Simulation summary

Crystal; Symmetry; Case; Method; Result; experiment
fcc actinium; -; -; r2SCAN; magnetization M 0.00 μB per atom; -
AgGeSb₂Te₅; P3m1, #156; -; r²SCAN+D4; mean atomic volume 28.9 Å3/atom; -
ZnBeS₂; R3m, #160; -; an optimally tuned hybrid (PBE-based); "tuned fraction of short-range exact exchange 31.8 %; mean-square spread of the Wannier orbital chosen for optimal tuning 1.99 Å²"; -
1e15 cm⁻³ doped AlGa₂InAs₄ of thickness 0.5 µm; -; -; diode avalanche simulation with ionisation coefficients from HSE06-matched PBE bands and PBE phonons; breakdown voltage (BV) 19.8 V; -
LaAlSi (112̄0) surface; P6̄m2, #187; -; r2SCAN; surface energy γ 1.15 J/m2; -
TlHg₂TaO₆; R3̄, #148; -; r²SCAN+rVV10; magnetization M 0.00 μB per atom; -
Th₂Ru₂Al; Immm, #71; -; r2SCAN; formation energy from the elements -0.56 eV per atom; -
Ba3Mg6Bi5Sb; P31m; -; HSE06; magnetization M 0.00 μB per atom; -
KBi₂CuS₄; Cmc2₁, #36; -; PBEsol; mean atomic volume 23.9 Å3/atom; volume 24.71 Å³/atom (diffraction)
MgNi₃B₂; P6₂22, #180; -; r2SCAN; magnetization M 0.00 μB per atom; -
HfSnBr₆; R3̄, #148; -; r²SCAN+rVV10; formation energy from the elements -1.27 eV per atom; -
LiCuTe; P6₃mc, #186; -; r²SCAN+rVV10; magnetization M 0.00 μB per atom; -
LaNiSb; P6₃/mmc, #194; -; r²SCAN+rVV10; "mass density 7.52 g/cm^3; signed distance to the hull of all other phases (positive above) 45 meV/atom; cohesive energy per atom 4.95 eV per atom; D(E_F) 0.33 per eV per atom"; -
SrCa₂SnO; P4/mmm, #123; -; r2SCAN; magnetization M 0.00 μB per atom; -
LaIr₃Ga₂; P6/mmm, #191; -; r2SCAN; magnetization M 0.00 μB per atom; -
double perovskite Ba₂CaTeO₆; -; -; r2SCAN; formation energy from the elements -2.63 eV per atom; -
In₃Zr₄N₃; P6̄m2, #187; nonmagnetic calculation; r2SCAN; calculated band-gap energy 0.00 eV; -
ThCuPO; P4/nmm, #129; -; r²SCAN+rVV10; magnetization M 0.00 μB per atom; -
CoIrGa₂; Fm3̄m, #225; -; r2SCAN; mean atomic volume 13.0 Å3/atom; -
Zr2Sb2S7; P-3m1; -; r²SCAN+rVV10; magnetization M 0.00 μB per atom; -
CuGaCl₄; P222, #16; -; r2SCAN; formation energy from the elements -1.10 eV per atom; -
UWO₆; R3̄, #148; -; DD-r²SCANH with spin-orbit coupling; calculated band-gap energy 3.06 eV; -
BiICl₂; P2₁/m, #11; -; r2SCAN; "electron effective mass for density of states calculations 0.47 m_e; m*_e along the lightest axis 0.25 m_e; heaviest principal electron mass 1.37 m_e; energy separation to the next conduction band at the CBM 1.38 eV; m*_DOS,h 5.23 m_e; smallest principal effective mass of holes 1.48 m_e"; -
CsKTl₂Cl₄; I4mm, #107; -; r2SCAN; "mass density 4.84 g/cm^3; signed distance to the hull of all other phases (positive above) 33 meV/atom; cohesive energy per atom 3.04 eV per atom"; -